DFT results

CdSiMoO6 [P312], +2.4% uniaxial strain along [1-100] by PBEsol -> lattice constant a 5.009 Å, c-axis length 4.760 Å, calculated density 5.436 g/cc, mean nearest-neighbour distance 1.861 Å, distance from cadmium to the closest atom in its first coordination shell 2.295 Å, maximum first-shell bond length around cadmium 2.353 Å
CsCl-type GaRu by MACE-MPA-0 (machine-learned potential) -> bulk elastic modulus 189 GPa
W3MoO12 [P4], -0.75% biaxial strain in the (001) plane by MACE-MPA-0 (machine-learned potential) (remark: without LO-TO splitting) -> highest optical phonon frequency at Γ 1026 cm⁻¹
cubic KLaTiNbO6 [No. 216], under an applied pressure of 2.5 GPa by PBEsol -> DOS near EF (about ±0.2 eV) 0.206 states/eV per atom
orthorhombic BiPb2TaO6 [No. 38] by revPBE -> calculated energy gap 2.01 eV
rhombohedral NbTaCSi [No. 160] by SevenNet-l3i5 (machine-learned potential) -> modulus of rigidity (Hill average) 81.21 GPa, VRH Young's modulus 211.6 GPa, elastic tensor component C11 265.0 GPa, elastic tensor component C12 100.3 GPa, elastic tensor component C13 153.5 GPa, elastic tensor component C33 277.5 GPa
rhombohedral In2TeS [No. 166] by LDA -> DOS near EF (about ±0.2 eV) 0.516 states/eV per atom, mean magnitude of the group velocity on the Fermi surface 6.845 10⁵ m/s
orthorhombic Sc2In3Al3N8 [No. 35] by LDA (remark: without LO-TO splitting) -> highest optical phonon frequency at Γ 708 cm⁻¹
cubic BaCaZrTiO6 [No. 216] by PBEsol (remark: without LO-TO splitting) -> highest optical phonon frequency at Γ 823 cm⁻¹
orthorhombic Sn2CSi5 [No. 35] by PET-OMAD-S (machine-learned potential) -> ΔEf 0.31 eV per atom
γ-Zn3P2O8 [No. 14] by PET-OMAD-S (machine-learned potential) -> atomic volume 12.3 Å3/atom [observed: Zn3P2O8 (C2/c): volume = 12.80 Å³/atom (diffraction)]
tetragonal Ca2CdSnCl8 [No. 99], under an applied pressure of 4.5 GPa by PBE+D3(BJ) -> atomic volume 24.0 Å3/atom